Formula	Symmetry	Case	Functional	Remark	Result	lab value
monoclinic TaWC$_{2}$	C2/m	-	r2SCAN	-	volume per atom 10.8 Å^3/atom	-
rock-salt NaBr	Fm-3m	-	PBE	without LO-TO splitting	highest optical phonon frequency at Γ 122 cm⁻¹	NaBr (Fm-3m): highest zone-centre phonon = 135 cm⁻¹ (film, far-infrared transmission)
hexagonal Ti$_{2}$Fe$_{3}$Ga	P6$_{3}$/mmc	-	PET-OMat-S (machine-learned potential)	-	formation energy from the elements -0.36 eV/atom	-
cobalt copper iridium oxide (CoCuIr4O8)	F-43m	-	RPBE	-	maximum atom-resolved spin moment 2.398 μ_B	-
rhombohedral InGaZnO$_{4}$	R3m	ε_[0001] = -4.5%, uniaxial	r2SCAN	-	volume per atom 11.5 Å^3/atom	-
cubic ZrO$_{2}$	Fm-3m	under 16 GPa pressure	PBE	-	volume per atom 10.5 Å^3/atom	ZrO2 (Fm-3m) at ambient pressure: volume = 11.34 Å³/atom (diffraction)
rhombohedral AgSbTe$_{2}$	-	-	r2SCAN	-	D(E) averaged from about 0.2 eV below to about 0.2 eV above E$_{F}$ 0.195 states/eV per atom; energy relative to the P4/mmm phase -57.82 meV atom⁻¹	-
orthorhombic Lu$_{2}$Ni$_{3}$Si$_{5}$	Ibam	-	r2SCAN	-	calculated electronic band gap 0.00 eV	-
rhombohedral GaBSb$_{2}$	R3m	at the lattice parameters of InBSb$_{2}$	PBE+D3	doubtful	D(E) averaged from about 0.2 eV below to about 0.2 eV above E$_{F}$ 0.075 states/eV per atom	-
MnAu2	I4/mmm	+1.5% biaxial strain in the (001) plane	PBEsol	-	magnetic moment per atom 1.32 Bohr magnetons per atom	unstrained MnAu2 (tetragonal, I4/mmm): saturation moment per atom = 1.13 μB (in a saturating field, field-induced ferromagnetic state, fields up to 300 kOe, pulsed-field magnetization)
CuAu-ordered AlGaAs$_{2}$	P-4m2	ε$_{biax}$ = -3% in the (110) plane	r2SCAN	-	ΔE vs. the undeformed cell 16.64 meV atom⁻¹; mean biaxial stress (tension positive) -4.042 GPa	-
rhombohedral CdGeP$_{2}$	R3m	under 12 GPa pressure	PBEsol	-	volume per atom 19.9 Å^3/atom	CdGeP2 (I-42d) at ambient pressure: volume = 22.15 Å³/atom (diffraction)
3C-SiC	-	ε$_{biax}$ = +1.5% in the (001) plane	LDA	-	calculated lowest direct bandgap 4.457 eV	unstrained SiC (cubic, F-43m): smallest direct gap = 6.0 eV (300 K)
zinc-blende GaAs	-	-	PBE	-	hole conductivity effective mass (directional harmonic mean) 0.072 m₀	hole mass = 0.5 m_e (averaged)
tetragonal MgCdS$_{2}$	P4/mmm	-	PBEsol	-	lattice constant a 3.755 Å; c 5.316 Å; density 4.448 g/cm^3; mean nearest-neighbour distance 2.656 Å	-
alpha-PbO2-type SnO$_{2}$	-	-	rigid-ion Morse (force field)	without LO-TO splitting	highest optical phonon frequency at Γ 824 cm⁻¹	SnO2 (rutile, P42/mnm): highest zone-centre phonon = 779.2 cm⁻¹ (powder, Raman)
tetragonal SrPbNb$_{2}$O$_{6}$	P4/mmm	+2% [001] uniaxial strain, lateral dimensions fixed	PBEsol	-	D(E) averaged from about 0.2 eV below to about 0.2 eV above E$_{F}$ 0.311 states/eV per atom	-
tetragonal CuMnSb	I-4m2	ε_[100] = -3%, uniaxial	revTPSS	-	magnetic moment per atom 0.00 Bohr magnetons per atom	-
hexagonal PdNi	P-6m2	-	PBEsol	-	D(E) averaged from about 0.2 eV below to about 0.2 eV above E$_{F}$ 1.947 states/eV per atom; mean carrier speed at the Fermi energy 2.029 10⁵ m/s; spin polarisation in the vicinity of the Fermi level -82.10 %; Voigt–Reuss–Hill shear modulus 64.39 GPa; Young's modulus (Voigt–Reuss–Hill average) 174.9 GPa; c$_{11}$ 298.8 GPa	-
rhombohedral Y$_{2}$NiAlO$_{6}$	R-3	ε$_{biax}$ = -2% in the (0001) plane	PBEsol	-	calculated electronic band gap 0.00 eV	-
tetragonal NaBiHf$_{2}$O$_{6}$	I-42m	-	MACE-MPA-0+D3(BJ) (machine-learned potential)	-	lowest optical-branch frequency at the BZ center (negative for an imaginary mode) -150.6 cm⁻¹	-
tetragonal SnBi$_{2}$Te$_{4}$	I-4m2	-	PBE	-	volume per atom 36.7 Å^3/atom	-
monoclinic HfSi$_{2}$N$_{4}$	P2$_{1}$/m	-	GFN1-xTB (tight binding)	-	calculated electronic band gap 1.36 eV	-
BaAl2ZrO6	R32	-	PW91	-	electron band mass 0.87 m₀	-